Calculated properties

rev-vdW-DF2 run on SrMgF4 (P21) finished: computed minimum direct band gap = 6.72 eV
r2SCAN+rVV10 run on USi3 (Pm-3m) (remark: in its own antiferromagnetic order) finished: magnetic moment per atom = 0.00 μB/atom
RPBE run on beryllonite (NaBePO4) finished: formation energy = -2.31 eV/atom
r2SCAN+D3 run on MoI2 (Cmce) finished: length of lattice vector a = 15.855 Å, length of lattice vector b = 12.643 Å, c lattice constant = 12.637 Å [measured: a = 15.803, b = 12.562, c = 12.562 Å (diffraction, on the paper's own axes)]
r2SCAN run on HfGeO4 (I41/a) finished: orientation-averaged Poisson's ratio = 0.313, stiffness matrix element C11 = 447 GPa, stiffness matrix element C12 = 190 GPa, stiffness matrix element C13 = 148 GPa, stiffness matrix element C33 = 352 GPa, stiffness matrix element C44 = 83.8 GPa
rev-vdW-DF2 run on chalcopyrite AgGaSe2 finished: computed minimum direct band gap = 0.13 eV [measured: band gap = 1.74 eV (chalcopyrite, direct)]
PBE0 run on antifluorite Na2S (Fm-3m) finished: stiffness matrix element C33 = 57.2 GPa, stiffness matrix element C44 = 18.6 GPa, stiffness matrix element C66 = 18.6 GPa [measured: C44 = 21.3 GPa (antifluorite)]
vdW-DF-cx run on mullite-type Bi2Fe4O9 (remark: in its own antiferromagnetic order) finished: magnetic moment per atom = 0.00 μB/atom
PBE run on rock-salt GeTe finished: optical permittivity ε_opt = 76.3 [measured: GeTe (R3m): electronic permittivity = 36 (295 K)]
LAK run on Ba2TiO4 (P21/c) finished: formation energy = -3.31 eV/atom [measured: formation enthalpy = -2243 kJ/mol]
r2SCAN+D4 run on Rb2CuCl4 (Cmce) finished: polycrystalline shear modulus G = 8.88 GPa, aggregate Young's modulus = 23.1 GPa, orientation-averaged Poisson's ratio = 0.301, stiffness matrix element C11 = 46.5 GPa, stiffness matrix element C12 = 12.5 GPa, stiffness matrix element C13 = 12.5 GPa
r2SCAN run on Ba2BiInSe5 (Cmc21) finished: computed minimum direct band gap = 1.68 eV
BEEF-vdW run on ZnO finished: stiffness matrix element C33 = 197 GPa, stiffness matrix element C44 = 37.9 GPa, stiffness matrix element C66 = 42.4 GPa [measured: C33 = 211 GPa, C44 = 44.1 GPa (zincite, single crystal, 298 K), C66 = 44.3 GPa (hexagonal, class 6mm)]
r2SCAN run on β-K3AlF6 finished: volume = 15.2 Å³ per atom
BEEF-vdW run on LiGdF4 (I41/a) finished: volume = 13.1 Å³ per atom
r2SCAN+D4 run on BeTe (F-43m) finished: bulk modulus = 61 GPa [measured: bulk modulus = 66.8 GPa (zinc blende (B3), powder, 300 K)]
HSE06 run on B11 ZrAg (P4/nmm) finished: length of lattice vector a = 3.465 Å, c lattice constant = 6.677 Å [measured: a = 3.471, c = 6.603 Å (B11)]
HSEsol run on YNiSi3 (Cmmm) finished: characteristic Debye temperature Θ = 599 K [measured: Debye temperature = 466 K (orthorhombic Cmmm, single crystal, calorimetric, thermal relaxation calorimetry)]
HSE06+D3 run on tetragonal CsO2 finished: formation energy = -0.94 eV/atom [measured: formation enthalpy = -70.5 kcal/mol (298 K)]
HSE06+D3 run on Ni2Mo3O8 (P63mc) (remark: D3 may have made this false) finished: spin magnetic moment μ_S on the nickel atom = 1.71 Bohr magnetons [measured: ordered moment = 1.47 μB (hexagonal, polar honeycomb M2Mo3O8 type, single crystal, for Ni, 2 K, single-crystal neutron diffraction)]
r2SCAN+rVV10 with independent particles and HSE06's gap, where absorption reaches 1 per μm run on AgInTe2 (I-42d), on the r2SCAN+rVV10 structure finished: computed optical band gap = 1.09 eV [measured: band gap = 1.03 eV]
HSE06+D3 run on rutile MgF2 finished: bulk modulus = 107 GPa [measured: bulk modulus = 105.1 GPa (Brillouin scattering at room temperature)]
r2SCAN+D4 run on inyoite (CaB3O3(OH)5·4H2O) finished: polycrystalline shear modulus G = 14.2 GPa, aggregate Young's modulus = 37.2 GPa, orientation-averaged Poisson's ratio = 0.311, stiffness matrix element C11 = 58.4 GPa, stiffness matrix element C12 = 17.6 GPa, stiffness matrix element C13 = 23.0 GPa
HSE06 run on α-BiB3O6 (C2), structure from r2SCAN relaxation (remark: on the structure from r²SCAN) finished: optical permittivity ε_opt = 3.20 [measured: electronic permittivity = 2.9 (monoclinic, single crystal, along b, 300 K, polarized IR reflectivity)]